First-principles data

HSE06@PBE predicts that W3MoO12 [I4mm] (+2% uniaxial strain along [110]) has a calculated band gap of 1.99 eV.
rSCAN gives Nb2S5 [No. 65] a calculated band gap of 0.00 eV.
optB86b-vdW predicts that TaNbW5Mo [No. 160] has a calculated band gap of 0.00 eV.
HSE03 gives BaGa2As2 [No. 14] (at 4.5 GPa) (remark: doubtful: the k-points may have missed a band edge, or a crossing of bands) a calculated band gap of 1.56 eV.
r2SCAN+rVV10 gives NaFe4Sb12 [No. 204] a calculated band gap of 0.00 eV. In the lab, it shows a band gap of 0 eV (a metal, no gap).
PBE0@PBE predicts that Cs4F2ICl [No. 83] has a calculated band gap of 5.01 eV.
HSE06@PBE predicts that Li2TaNbO6 [R-3] (+2.4% biaxial strain in the (0001) plane) has a calculated band gap of 4.73 eV.
TASK gives Si3H [P-3m1] (+1% biaxial strain in the (0001) plane) a calculated band gap of 1.42 eV.
r2SCAN meta-GGA predicts that Nb4O5S5 [No. 2] has a calculated band gap of 0.00 eV.
DFT (PBE) predicts that AgAlB4C4 [No. 10] (-1% uniaxial strain along [001]) (remark: doubtful: the k-points may have missed a band edge, or a crossing of bands) has a calculated band gap of 0.20 eV.
vdW-DF-cx gives Li2PbSn [P4/mmm] (+3% uniaxial strain along [110]) a calculated band gap of 0.00 eV.
DFT (PBEsol) gives Fe2Co4InAl [No. 166] a calculated band gap of 0.00 eV.
r2SCAN meta-GGA gives LaYAl2O6 [No. 121] (-2% biaxial strain in the (001) plane) a calculated band gap of 4.00 eV.
DFT-LDA gives HfSnGe2O8 [No. 119] a calculated band gap of 2.48 eV.
DFT (PBE) predicts that TiFeCoPt [No. 99] (+1% uniaxial strain along [110]) has a calculated band gap of 0.00 eV.
DFT (PBEsol) gives Ga2AlSb3 [No. 44] (-3% uniaxial strain along [100], other dimensions held) a calculated band gap of 0.41 eV.
DFT (PBE) predicts that InAl4BN6 [No. 156] has a calculated band gap of 1.26 eV.
HSE03 predicts that Pb7S4Se3 [R-3m] (-3% uniaxial strain along [11-20]) has a calculated band gap of 0.27 eV.
PBE+U predicts that PbSnO3 [No. 62] (on the lattice of PbZrO3) has a calculated band gap of 1.27 eV. Experiment gives unstrained PbSnO3 (Fd-3m) a band gap of 2.8 eV (powder, UV-vis diffuse reflectance).
DFT (PBEsol) gives ordered LiCl0.75Br0.25 [No. 166] a calculated band gap of 4.86 eV.
mBJ predicts that Na2CoAlO4 [No. 12] (-2.4% uniaxial strain along [001]) has a calculated band gap of 4.28 eV.
HSE06@PBE gives ordered Sn0.5Si0.5O2 [No. 47] (at 5 GPa) a calculated band gap of 3.98 eV.
r2SCAN+rVV10 predicts that Cu2NF [No. 115] has a calculated band gap of 0.00 eV.
PBE+rVV10L predicts that NiMnSSe [No. 160] has a calculated band gap of 0.00 eV.
DFT (PBEsol) predicts that GaAl2N3 [No. 36] (+1.5% shear strain between [010] and [100]) has a calculated band gap of 3.36 eV. In the lab, GaAl2N3 (alloy, P63mc) shows a band gap of 4.87 eV (film, optical transmittance and reflectance).
SCAN predicts that Bi2FeAlO6 [No. 12] has a calculated band gap of 0.00 eV.
DFT (PBEsol) gives AgCu7O4 [No. 166] a calculated band gap of 0.23 eV.
r2SCAN+rVV10 predicts that Pb3SSe2 [C2/m] (+1.2% biaxial strain in the (001) plane) has a calculated band gap of 0.44 eV.
DFT-LDA predicts that SiGe7 [Amm2] (+1.2% shear strain between [100] and [010]) has a calculated band gap of 0.26 eV.
DFT (PBEsol) gives TiPtIr2Si4 [No. 6] (+3% uniaxial strain along [001]) a calculated band gap of 0.00 eV.
r2SCAN meta-GGA predicts that MgGeN2 [No. 156] (+2% biaxial strain in the (0001) plane) has a calculated band gap of 0.36 eV. Measurements on MgGeN2 (Pna21) find a band gap of 4.28 eV (film, optical transmittance).
PBE0@PBE predicts that cristobalite-type BAsO4 [No. 82] (+3% uniaxial strain along [110]) has a calculated band gap of 7.04 eV.